DFT results

Within GGA-PBEsol, a 2D sheet of Cd2Mg2I5Cl3 is found to have a lattice constant a of 7.934 Å, a lattice constant b of 13.97 Å, a mean distance to the nearest neighbour of 2.732 Å, a height between the outermost atoms of 3.560 Å, a shortest distance from Cd to its first shell of neighbours of 2.754 Å and a longest distance from Cd to its first shell of neighbours of 2.917 Å.
ZnNiO4 (Amm2, orthorhombic) was studied in rev-vdW-DF2, where its formation energy equals -0.66 eV/atom.
Au2K2GeSe4 (Fddd, orthorhombic) (cell parameters taken from K2Ag2GeSe4) was studied in GGA-PBE (remark: without LO-TO splitting), where its highest zone-center phonon equals 267 cm-1.
Within RPBE, CuPt-ordered Ga2PAs (R3m) is found to have a calculated smallest direct gap of 0.593 eV. In experiments on GaP0.5As0.5 (alloy, F-43m), the smallest direct gap is 2.04 eV (polycrystal, 1e+17 carriers per cm³, 300 K, electroreflectance).
SnSr2GeF8 (P4mm, tetragonal) was studied in HSE06@PBE, where its calculated smallest direct gap equals 4.608 eV.
Within GGA-PBE, HfTiS4 (P2/m) (remark: doubtful: it includes the strain energy of another functional's geometry) is found to have a formation energy of -1.42 eV/atom.
AlGaScInO6 (R3, rhombohedral) was studied in MACE-MPA-0 (machine-learned potential), where its elastic constant C44 equals 81.06 GPa, its Poisson's ratio (Hill average) equals 0.303, its longitudinal speed of sound in a polycrystal equals 7.391 km/s, its transverse speed of sound in a polycrystal equals 3.931 km/s and its elastic Debye temperature equals 590.1 K.
Within GGA-PBEsol, Ta2Cr3CN4 (P3m1) is found to have a magnetic moment of 0.04 μB/atom.
A sheet of Ni2PClBr2 (-3% uniaxial strain in its plane, at right angles to a shortest lattice vector) was studied in GGA-PBEsol, where its calculated band gap equals 0.00 eV.
Within SevenNet-l3i5 (machine-learned potential), GaAlP2 (Pmn21) is found to have a volume of 20.8 Å³/atom.
Fe2PtNi9 (P4/mmm) (+2% biaxial strain in the (001) plane) was studied in MACE-MPA-0 (machine-learned potential), where its energy relative to the unstrained cell equals 6.970 meV/atom and its mean in-plane stress, positive in tension equals 4.566 GPa.
Within LAK, MoHf5C4 (P-3m1, trigonal) (at a pressure of 2 GPa) is found to have a density of states within about 0.2 eV of the Fermi level of 0.337 states/eV per atom.
Within PET-MAD-S 1.6+D3(BJ) (machine-learned potential), Sb2O3 (Fdd2, orthorhombic) is found to have a volume of 19.7 Å³/atom. Measurements on Sb2O3 (Fd-3m) find a volume of 17.10 Å³/atom (diffraction).
InBNAs (Pmm2, orthorhombic) was studied in GGA-PBE (remark: doubtful: it includes the strain energy of another functional's geometry), where its formation energy equals 0.00 eV/atom.
Within SevenNet-l3i5 (machine-learned potential), TeMoO6 (P21/m) (remark: without LO-TO splitting) is found to have a highest zone-center phonon of 940 cm-1.
A sheet of GeSb2Te4 was studied in LDA (VWN), where its calculated smallest direct gap equals 0.804 eV.
SnGe3 (P63mc, hexagonal) ((0001) in-plane biaxial strain of +0.5%) was studied in GFN1-xTB (tight binding), where its lowest optical phonon at the zone centre (negative if imaginary) equals 29.41 cm⁻¹.
Sn6ZnS7 (I-4m2) was studied in DFT-LDA, where its formation energy equals -0.28 eV/atom.
pyrite IrTe2 (uniaxially strained by +3% along [111]) was studied in PET-MAD-S 1.6 (machine-learned potential), where its energy relative to the unstrained cell equals 7.922 meV/atom and its uniaxial stress, positive in tension equals 3.653 GPa.
Within GLLB-SC, Li8SiGeO8 (Amm2, orthorhombic) (+1.6% [010] uniaxial strain, lateral dimensions fixed) is found to have an electron effective mass of 0.71 m_e.
MgPbBi2 (P4/mmm) (-2.4% biaxial strain in the (001) plane) was studied in GGA-PBEsol, where its lattice constant a equals 3.927 Å, its lattice constant c equals 7.166 Å, its density equals 9.761 g/cm³, its mean distance to the nearest neighbour equals 3.263 Å, its shortest distance from Pb to its first shell of neighbours equals 3.396 Å and its longest distance from Pb to its first shell of neighbours equals 3.583 Å.
3C-SiC (F-43m) was studied in vdW-DF-cx, where its electron effective mass equals 0.29 m_e. Experiment gives it an electron mass of 0.31 m_e (zincblende).
AlBN2 (Pmm2, orthorhombic) was studied in r2SCAN+rVV10, where its hole mass (harmonic mean over directions) equals 1.653 m_e.
Within GGA-PBEsol, CrRuHfN3 (I4mm, tetragonal) is found to have a formation energy of -0.68 eV/atom.
A 2D sheet of MoWS4 (uniaxial ε = +2% along the shortest lattice translation) was studied in AM05, where its electron affinity equals 4.05 eV.
Within GGA-PBEsol, Ga2InP3 (P63mc, hexagonal) is found to have a bulk modulus of 76 GPa.
AlSc3Y2N6 (C2/m, monoclinic) (at a pressure of 5 GPa) was studied in GGA-PBE, where its lattice constant a equals 5.620 Å, its lattice constant b equals 9.627 Å, its lattice constant c equals 5.596 Å, its density equals 4.957 g/cm³, its mean distance to the nearest neighbour equals 2.202 Å and its shortest distance from N to its first shell of neighbours equals 2.143 Å.
Within DFT-LDA, HfSiO4 (I-4m2, tetragonal) ((001) in-plane biaxial strain of +1.5%) is found to have a static dielectric constant of 23.1. Experiment gives unstrained HfSiO4 (amorphous) a static permittivity of 15.
Within DFT-LDA, WHfC2 (R-3m, rhombohedral) (remark: without LO-TO splitting) is found to have a highest zone-center phonon of 716 cm-1.
Ba3ZrSn2O9 (Cmmm) (on the lattice of Ba3ZrTi2O9) was studied in GGA-PBE (remark: doubtful), where its hole mass (harmonic mean over directions) equals 1.092 m_e.
InBN2 (Cm, monoclinic) was studied in r2SCAN0, where its calculated band gap equals 2.90 eV.
Within MACE-MPA-0 (machine-learned potential), SnMgGe2Sb4 (Cm, monoclinic) (uniaxially strained by -1.5% along [010]) is found to have a volume of 26.3 Å³/atom.